DFT results

formula; space group; case; functional; result; experiment
Al2 As3 In3 Sb2; Imm2; -; EV93; electron effective mass 0.05 electron masses; -
TaCoNi2; Amm2; -1.5% biaxial strain in the (001) plane; r²SCAN; "reflectance at 589 nm 60.74 %; refractive index at 589 nm 4.721; extinction coefficient at 589 nm 3.920; refractive index at 193 nm 1.339; extinction coefficient at 193 nm 2.642"; -
Ti3Mo; Imma; -; r²SCAN; formation energy 0.01 eV per atom; -
Al4 In1 P1 Sb4; I4̄; -; r²SCAN; volume 28.3 Å³ per atom; -
Se5 Ta1; Cmcm; (100) plane strained biaxially by +1%; HSE06+D3(BJ); calculated band gap 0.00 eV; -
Cl2 Cr1 O2 Tl1; Pmm2; (010)-layered antiferromagnetic order; r²SCAN+rVV10; volume 18.1 Å³ per atom; -
In1 S2; P3̄m1; -; r²SCAN; "density of states within about 0.2 eV of the Fermi level 0.714 states/eV per atom; mean Fermi velocity 4.898 10⁵ m/s"; -
Cr1 Sn2; P6₂22; (0001) plane strained biaxially by -1.5%; SevenNet-0 (machine-learned potential); volume 21.8 Å³ per atom; unstrained Cr1 Sn2 (Fddd): volume = 19.60 Å³/atom (diffraction)
Li2 Pt1 Sr1; Cmcm; -; r²SCAN+SOC; density of states within about 0.2 eV of the Fermi level 0.287 states/eV per atom; -
RuMn; P4/mmm; -; DFT-LDA; formation energy 0.09 eV per atom; -
Mo1 Sn2 Te8 W1; P3m1; -; TASK; density of states within about 0.4 eV of the Fermi level 0.344 states/eV per atom; -
Po1 Se2; R3̄m; -; HSE; calculated smallest direct gap 0.826 eV; -